Q: What does GAM give for C14H14N4O4 (space group P-1, triclinic) (+4.5% biaxial strain parallel to (100)) (remark: doubtful)?
A: The electron effective mass is 8.39 mₑ.

Q: What does PET-OMAD-S (machine-learned potential) give for Zr4Pt7Ge6 (space group Im-3m, cubic)?
A: The B_0 is 172 GPa.

Task: estimate the GGA-PBEsol result for BeZnO2 (space group I-42d, tetragonal).
Answer: crystal density 4.907 g/cm3, average distance from each atom to its closest neighbor 1.738 Å, cell length a 4.257 Å, lattice parameter c 7.948 Å and average distance from the Zn site to its 4 nearest neighbors 1.972 Å

Q: What does r2SCAN meta-GGA give for ordered Sb2.5P3As0.5Ga (space group R3m, rhombohedral) (same cell size and shape as In5Ga2P6As)?
A: The density of electronic states g(E) within roughly 0.4 eV on either side of the Fermi level is 0.350 states/eV per atom.

Task: estimate the HSE06 hybrid DFT result for Pb4Sn2S3Se3 (space group Cm).
Answer: theoretical min. direct gap 0.593 eV

Q: What does GGA-PBEsol give for MgFeCl6 (space group R-3) (spins alternating (0001) planes)?
A: The max. atomic spin moment m_s is 1.637 Bohr magnetons and the relative energy vs. the run started from ferromagnetic order is -0.80 meV per Fe atom.

Task: estimate the HSE06 hybrid DFT result for ordered Ba0.5Ca0.5F (space group R-3m, rhombohedral).
Answer: theoretical band gap E_g 0.00 eV

Task: estimate the HSE06 hybrid DFT result for Au3AgIn3Sb2 (space group C222).
Answer: theoretical band gap E_g 0.00 eV

Q: What does HSE12s give for Ba3ScAlO6 (space group Cmmm, orthorhombic)?
A: The theoretical band gap E_g is 2.98 eV.

Q: What does r²SCAN+D3(BJ) give for C9H9ClO3 (space group P21) (at 1.5 GPa)?
A: The atomic volume is 9.0 Å^3/atom.
In experiments on C9H9ClO3 (P21) at ambient pressure, the volume is 10.29 Å³/atom (122 K, diffraction).

Q: What does GGA-PBEsol give for K3NaAu2Sb2 (space group Pm)?
A: The polycrystalline transverse sound velocity is 1.342 km s⁻¹ and the elastic Debye temperature θ_D is 142.2 K.

Q: What does MACE-MPA-0+D3(BJ) (machine-learned potential) give for Li3NbSeTe3 (space group R3m, rhombohedral) (remark: without LO-TO splitting)?
A: The highest optical phonon frequency at Γ is 417 cm⁻¹.